Computed values

Q: What does HSEsol give for a sheet of antimony trisulfide (Sb2S3) [#166] (1-layer-thick film)?
A: The computed band-gap energy is 1.15 eV.
Measurements on bulk Sb2S3 (Pnma) find a band gap of 1.7 eV (0 K).

Q: What does HSE06@PBE give for a sheet of Ge2S5Sb2 [#164] (1-layer-thick film)?
A: The computed band-gap energy is 0.97 eV.

Task: estimate the revPBE result for Y2PN [P4/mmm].
Answer: computed band-gap energy 0.00 eV

Q: What does HSE06@PBE give for a (110)-oriented surface of chalcopyrite GaInP2 (8.0 Å thick)?
A: The computed band-gap energy is 1.94 eV.
Measurements on GaInP2 (phase not stated) find a band gap of 1.83 eV (p-type layer in tandem cell).

Q: What does HSE give for a (001) film of copper(I) sulfide (Cu2S) (~8 Å thick, outermost Cu replaced by Au)?
A: The computed band-gap energy is 1.91 eV.

Task: estimate the r2SCAN+D3(BJ) result for a (010)-oriented surface of AsLiSe2 [#9] (10.8 Å thick).
Answer: computed band-gap energy 0.98 eV
In experiments on bulk AsLiSe2 (Cc), the band gap is 1.11 eV (powder).

Q: What does LDA give for BaSn5 [#191]?
A: The computed band-gap energy is 0.00 eV.
In the lab, it shows a band gap of 0 eV (a metal, no gap).

Task: estimate the HSE result for a (010)-oriented surface of hafnium titanate (HfTiO4) [#7] (15.8 Å thick) (remark: doubtful: the cells may differ in a second way, such as a distortion that only some of them made, so their differences needn't come from the stated change).
Answer: computed band-gap energy 4.87 eV
Experimentally, HfTiO4 (orthorhombic, Pbcn) has an optical gap of 3.42 eV (film, annealed, indirect allowed transition, XPS Hf:Ti 0.38:0.62, optical absorption).

Task: estimate the LDA+SOC result for beta-gallium selenide [#194].
Answer: computed band-gap energy 0.72 eV
In the lab, it shows a band gap of 1.98 eV (295 K, optical absorption).

Task: estimate the GGA-PBE result for a (110)-oriented surface of LiPtSc2 [#225] (7.0 Å thick).
Answer: computed band-gap energy 0.00 eV

Q: What does r2SCAN0 give for tungsten trioxide (WO3) [#129]?
A: The computed band-gap energy is 2.68 eV.
Measurements on WO3 (phase not stated) find a band gap of 2.7 eV (indirect, approximate).

Task: estimate the GGA-PBEsol result for γ-CuI [F-43m].
Answer: computed band-gap energy 1.17 eV
As measured, it has a band gap of 3.06 eV (sphalerite, 298 K).

Task: estimate the HSE06@PBE result for silver tetrachloroaluminate (AgAlCl4) [#12].
Answer: computed band-gap energy 4.52 eV

Task: estimate the GGA-PBE result for the (110) surface of L10 PtZn [P4/mmm] (8.1 Å film).
Answer: computed band-gap energy 0.00 eV

Task: estimate the revPBE result for a (110)-oriented surface of calcium chloride (CaCl2) [#225] (9.4 Å thick).
Answer: computed band-gap energy 4.80 eV
In experiments on bulk CaCl2 (Pnnm), the band gap is 10.5 eV (single crystal, XPS and quantum yield).

Task: estimate the r²SCAN result for a (0001)-oriented surface of alpha-alumina [#167] (4.4 Å thick).
Answer: computed band-gap energy 4.04 eV
Measurements on bulk Al2O3 (α, R-3c) find a band gap of 8.8 eV (300 K).

Q: What does GGA-PBEsol give for CdMgO6Ti2 [#146]?
A: The computed band-gap energy is 3.04 eV.

Q: What does WC give for a (11-20)-oriented surface of CMoW [#156] (4.6 Å thick)?
A: The computed band-gap energy is 0.00 eV.

Task: estimate the GGA-PBEsol result for a (110)-oriented surface of Fe2NiPt [#47] (6.4 Å thick).
Answer: computed band-gap energy 0.00 eV

Task: estimate the GGA-PBE result for a (11-20) film of MgSe2Zn (approximately 8 Å thick, {110} in cubic notation).
Answer: computed band-gap energy 2.32 eV

Q: What does GGA-PBEsol give for a sheet of NbSnS4?
A: The computed band-gap energy is 0.00 eV.

Task: estimate the PBE+D3(BJ) result for GaInSe2 [#1].
Answer: computed band-gap energy 0.68 eV

Task: estimate the HSE result for Sc2Se2Te [#160].
Answer: computed band-gap energy 0.96 eV

Task: estimate the GGA-PBE result for ferroelectric LiNbO3 [R3c].
Answer: computed band-gap energy 3.51 eV
When it is measured, the optical gap is 3.78 eV (ferroelectric, direct, optical absorption).